Q: What does r²SCAN+rVV10 give for Si2H7NS (Cc) (remark: doubtful)?
A: The hole eff. mass (directional harmonic avg.) is 1.775 m_0.

Q: What does HSE give for cubic NiSr₃O₄ (Pm3̄m) (remark: not the ground state)?
A: The enthalpy of formation is -2.19 eV/atom.

Q: What does LAK give for hexagonal Sn₂GeN (P6₃/mmc) (remark: doubtful: it includes the strain energy of another functional's geometry)?
A: The enthalpy of formation is 0.68 eV/atom.

Task: estimate the r²SCAN result for tetragonal Ga₃Ta₅ (I4/mcm) (biaxially strained by -0.8% in the (110) plane).
Answer: lattice parameter a 10.20 angstrom, c lattice constant 5.055 angstrom, ρ 14.07 g/cm³, mean NN distance 2.652 angstrom, shortest Ga–X distance (X in the first shell) 2.527 angstrom and first-shell Ga bond distance (max.) 2.931 angstrom
In experiments on unstrained Ga3Ta5 (I4/mcm), a = 10.22, c = 5.112 Å (single crystal, 293 K, single-crystal X-ray diffraction).

Task: estimate the r²SCAN result for trigonal Cd₃Au₄Hf₂ (P3̄m1).
Answer: theoretical VBM–CBM gap 0.00 eV

Q: What does DFT-LDA give for cubic AlFe₂Mn (F4̄3m) (remark: not the ground state; doubtful: the run may have ended in a false, metastable or unconverged electronic or spin state)?
A: The cell volume per atom is 10.7 Å³ per atom.

Q: What does optB86b-vdW give for anti-NiAs-type NbN (at 1.5 GPa)?
A: The cell volume per atom is 10.9 Å³ per atom.
Measurements on NbN (P63/mmc) at ambient pressure find a volume of 10.55 Å³/atom (diffraction).

Task: estimate the rVV10 result for monoclinic TiSn₃SSe₇ (Cm).
Answer: bulk elastic modulus 29 GPa

Task: estimate the r²SCAN result for tetragonal CdBeO₂ (I4̄2d).
Answer: bulk elastic modulus 151 GPa

Q: What does HSE give for beta-cristobalite-type GeO₂ (I4̄2d)?
A: The bulk elastic modulus is 29 GPa.
Experiment gives GeO2 (rutile type, P42/mnm) a bulk modulus of 265 GPa (K' fixed at 4, high-pressure X-ray diffraction).

Q: What does HSE06+D3(BJ) give for monoclinic C₁₆H₆Cl₂N₄ (P2₁/c)?
A: The theoretical VBM–CBM gap is 2.33 eV.

Task: estimate the GGA-PBEsol result for Pb2Mo2NO5 (P4/mmm) (remark: without LO-TO splitting).
Answer: highest phonon wavenumber at q = 0 (without LO–TO splitting) 680 1/cm

Task: estimate the r²SCAN+D3(BJ) result for monoclinic AsOFCl₂ (P2₁/c).
Answer: cell volume per atom 22.3 Å³ per atom

Q: What does HSE06+D3(BJ) give for monoclinic C₆H₂F₄O₂ (P2₁/c) (biaxially strained by +2% in the (010) plane) (remark: doubtful)?
A: The hole eff. mass (directional harmonic avg.) is 3.139 m_0.

Q: What does r²SCAN give for monoclinic InAg₂SbSe₄ (C2)?
A: The cell volume per atom is 29.5 Å³ per atom.

Task: estimate the AK13 result for trigonal Al₂YInN₄ (P3m1) (biaxially strained by +3% in the (0001) plane).
Answer: mean electronic dielectric constant ε_∞ 5.327 and long-wavelength refractive index n_∞ averaged over polarisation directions 2.308